Computed values

[PBEsol] trigonal AlCoCu9Ni in P3m1: atomic volume = 11.5 Å3/atom
[PET-OMAD-S (machine-learned potential)] rhombohedral C3Mo2V2 in R3m: lowest zone-center optical phonon frequency (negative if imaginary) = 97.46 cm⁻¹
[B3PW91] alpha-cristobalite GeO2 in P41212, -0.8% uniaxial strain along [110]: calculated bandgap = 5.57 eV [measured: unstrained GeO2 (rutile, P42/mnm): band gap = 4.68 eV]
[PET-MAD-S 1.6 (machine-learned potential)] CaRh3Ge2 in P6/mmm, -1% uniaxial strain along [0001]: atomic volume = 17.1 Å3/atom
[SevenNet-l3i5 (machine-learned potential)] Ca2MgGeN in P4/mmm (remark: without LO-TO splitting): highest optical phonon frequency at Γ = 560 cm⁻¹
[HSEsol] LaSH in P-6m2: calculated direct band gap = 3.291 eV, hole effective mass mh* harmonically averaged over directions = 0.367 m_0
[TPSS] LiBi in Pm-3m (remark: doubtful): relative energy E_rel (reference: P4/mmm structure) = 5.87 meV/atom
[MVS] PtRu8 in I4/mmm: calculated bandgap = 0.00 eV
[HSE06] tetragonal GaIn2P3 in P-4m2: atomic volume = 23.8 Å3/atom
[r2SCAN] monoclinic CaGa2La2Ni4 in C2/m: formation enthalpy = -0.47 eV/atom
[HSE06+BSE] cubic CaF6Ti in Fm-3m, +2% biaxial strain in the (001) plane: lowest direct exciton binding energy = 3.814 eV, lowest dipole-allowed exciton energy = 4.353 eV, refractive index at 589 nm including excitonic effects = 1.556
[LDA] hexagonal Sb in P63/mmc: atomic volume = 26.6 Å3/atom [measured: volume = 25.11 Å³/atom (diffraction)]
[PET-OMat-S (machine-learned potential)] monoclinic FeTe4Ti2 in C2/m: lowest zone-center optical phonon frequency (negative if imaginary) = 58.36 cm⁻¹
[MS0] hexagonal Hf2N2Se in P63/mmc, +0.8% biaxial strain in the (0001) plane: me* = 0.43 m_0
[HSE06] Ag4InGaAl2S8 in Amm2: density ρ = 4.337 g/cm^3, nearest-neighbor distance averaged over all atoms = 2.356 angstrom, a-axis length = 7.613 angstrom, cell length b = 7.607 angstrom, length of lattice vector c = 12.25 angstrom, Ag-site bond length averaged over the 4 nearest neighbours = 2.567 angstrom
[r2SCAN+D3(BJ)] rhombohedral Ga2SSe in R3m, +2% biaxial strain in the (0001) plane: hole effective mass mh* harmonically averaged over directions = 0.373 m_0, E_strain = 7.292 meV/atom, mean in-plane stress (negative in compression) = 2.553 GPa
[MS0] tetragonal Hf4MgN5 in I4/m, +0.75% uniaxial strain along [001]: density of states within about 0.2 eV of the Fermi energy = 0.201 states/eV per atom
[r2SCAN] trigonal Pb3SSe2 in P-3m1, -1.5% biaxial strain in the (0001) plane: a-axis length = 4.256 angstrom, length of lattice vector c = 10.74 angstrom, density ρ = 7.995 g/cm^3, nearest-neighbor distance averaged over all atoms = 3.028 angstrom, shortest bond length from S to its first coordination sphere = 2.990 angstrom, distance from S to its farthest first-shell neighbor = 2.990 angstrom
[SevenNet-l3i5 (machine-learned potential)] rhombohedral CoCrO6Pr2 in R-3: lowest zone-center optical phonon frequency (negative if imaginary) = -32.58 cm⁻¹
[HSE06] rhombohedral Cu3Mo3Ru2 in R32: lowest zone-center optical phonon frequency (negative if imaginary) = 106.8 cm⁻¹
[MACE-MPA-0 (machine-learned potential)] tetragonal PbSe3Sn in P4/mbm: atomic volume = 28.6 Å3/atom
[HSE06] monoclinic CdNaRbTe2 in Cm: calculated bandgap = 2.04 eV
[PBEsol] rhombohedral CCdN2 in R-3m, +2.4% shear strain between [11-20] and [0001]: E_strain = 0.279 meV/atom, τ_shear = 0.289 GPa
[HSE06] tetragonal CdLa2O2P2Zn in P-4m2: calculated bandgap = 1.84 eV